Calculated properties

Task: estimate the PBE+D3(BJ) result for NbMoSe₃Te in P3m1 (biaxially strained by -1.6% in the (0001) plane).
Answer: V/N 21.0 Å3/atom

Q: What does LDA give for L10 AuCu (biaxially strained by +0.5% in the (001) plane) (remark: without LO-TO splitting)?
A: The highest optical phonon frequency at Γ is 210 cm⁻¹.

Q: What does PBE+D3(BJ) give for MoNb₃S₄Se₄ in P3m1?
A: The largest atomic spin magnetic moment is 0.140 μ_B.

Task: estimate the PBE result for Co₂NiCu in I4/mmm.
Answer: average DOS within approximately ±0.2 eV of the Fermi level 1.121 states/eV per atom, mean magnitude of the group velocity on the Fermi surface 2.716 10⁵ m/s, spin polarization near the Fermi level -71.38 % and largest atomic spin magnetic moment 1.661 μ_B

Task: estimate the PBEsol result for MgZnO2 in Pmm2.
Answer: B0 133 GPa

Task: estimate the vdW-DF-cx result for TaMo₅N₆ in P6̄m2.
Answer: V/N 10.2 Å3/atom

Q: What does GFN1-xTB (tight binding) give for rock-salt VN in Fm-3m?
A: The VRH shear modulus G is 44.64 GPa, the E_Hill is 122.7 GPa, the C11 is 215.6 GPa, the C12 is 136.9 GPa, the C44 is 48.59 GPa and the VRH Poisson's ratio is 0.375.
Measurements on it find a shear modulus of 142 GPa (NaCl type) and a Young's modulus of 380 GPa (cubic, 298 K). Measurements on VN (Fm-3m) find a C44 of 133 GPa (film, line-focus acoustic microscopy) and a Poisson's ratio of 0.256 (film, VRH average of measured elastic constants). Measurements on VN (cubic, Fm-3m) find a C11 of 530 GPa (epitaxial single-crystal film on MgO(001), 1.2 um thick, SAW velocity directional variation) and a C12 of 142 GPa (epitaxial single-crystal film on MgO(001), 2.6 um thick, SAW velocity directional variation).

Q: What does LDA give for AlB₃N₂As₂ in Pmm2 (pressure: 6 GPa)?
A: The V/N is 11.8 Å3/atom.

Q: What does r2SCAN give for a sheet of VMoTe₄?
A: The average DOS within approximately ±0.2 eV of the Fermi level is 0.431 states/eV per atom.

Task: estimate the rev-vdW-DF2 result for TaReTe₄ in P6̄m2.
Answer: average DOS within approximately ±0.2 eV of the Fermi level 0.809 states/eV per atom

Q: What does PBEsol give for ScGa2In3N6 in C2/m (+3% uniaxial strain along [001])?
A: The orientationally averaged effective hole mass (harmonic average) is 0.619 m_e, the E_strained − E_unstrained is 8.681 meV atom⁻¹ and the axial stress under uniaxial loading (tensile positive) is 8.098 GPa.

Task: estimate the HSE06@PBE result for ordered W₀.₇₅Mo₀.₂₅Te₂ in Pmm2 (biaxially strained by +1.5% in the (010) plane).
Answer: computed min. direct gap 1.324 eV

Q: What does SevenNet-0 (machine-learned potential) give for Cu7Zn in P2/m (+1.6% biaxial strain in the (001) plane)?
A: The E_strained − E_unstrained is 3.504 meV atom⁻¹ and the average in-plane stress (tensile positive) is 2.757 GPa.

Task: estimate the r2SCAN+D3(BJ) result for SbF₅ in P6₃/mmc (remark: doubtful).
Answer: crystal density 3.825 g/cm^3, unit-cell edge length a 5.805 Å and unit-cell parameter c 6.449 Å

Q: What does PET-OMat-S (machine-learned potential) give for W₂Al in P4₂/mnm (biaxially strained by -0.5% in the (110) plane)?
A: The E_strained − E_unstrained is 1.233 meV atom⁻¹ and the average in-plane stress (tensile positive) is -2.512 GPa.

Task: estimate the r2SCAN result for PbSnF₂I₂ in P4mm (remark: doubtful).
Answer: crystal density 6.334 g/cm^3 and unit-cell parameter c 9.293 Å

Task: estimate the PBE result for ordered In₀.₃₇₅Ga₀.₃₇₅Al₀.₂₅As in P3m1 (biaxially strained by -2.4% in the (0001) plane).
Answer: E_strained − E_unstrained 12.52 meV atom⁻¹ and average in-plane stress (tensile positive) -3.309 GPa

Q: What does PBEsol give for Sr2BiTaO6 in Amm2 (-1% biaxial strain in the (010) plane)?
A: The unit-cell edge length a is 8.092 Å, the unit-cell edge length b is 6.226 Å, the unit-cell parameter c is 6.457 Å, the crystal density is 6.750 g/cm^3, the average nearest-neighbor distance ⟨dNN⟩ is 2.087 Å and the shortest center-to-vertex distance in the Bi coordination polyhedron is 2.219 Å.

Task: estimate the optB86b-vdW result for HfVTi₂O₈ in Cmm2 (biaxially strained by -1% in the (100) plane).
Answer: largest atomic spin magnetic moment 0.878 μ_B

Task: estimate the LDA result for tetragonal BaTiO3 in P4mm (+1.6% biaxial strain in the (110) plane).
Answer: computed min. direct gap 2.118 eV
Measurements on unstrained BaTiO3 (tetragonal, P4mm) find a smallest direct gap of 3.13 eV (single crystal, 298 K, from k^2 extrapolation, optical absorption edge).

Task: estimate the PW91 result for MnCoPt₃Pd₃ in P4̄m2 (remark: doubtful: it includes the strain energy of another functional's geometry).
Answer: ΔEf -0.13 eV per atom

Q: What does PBEsol give for wurtzite LiF in P63mc (+2% biaxial strain in the (0001) plane) (remark: without LO-TO splitting)?
A: The highest optical phonon frequency at Γ is 501 cm⁻¹.
In the lab, unstrained LiF (Fm-3m) shows a highest zone-centre phonon of 305.2 cm⁻¹.

Q: What does PBE give for B20 CoSi in P2₁3 (biaxially strained by -0.5% in the (001) plane)?
A: The E_strained − E_unstrained is 0.723 meV atom⁻¹ and the average in-plane stress (tensile positive) is -2.040 GPa.

Task: estimate the PBEsol result for Au₂AgSn in P6̄m2 (biaxially strained by +1.6% in the (0001) plane).
Answer: computed band gap 0.00 eV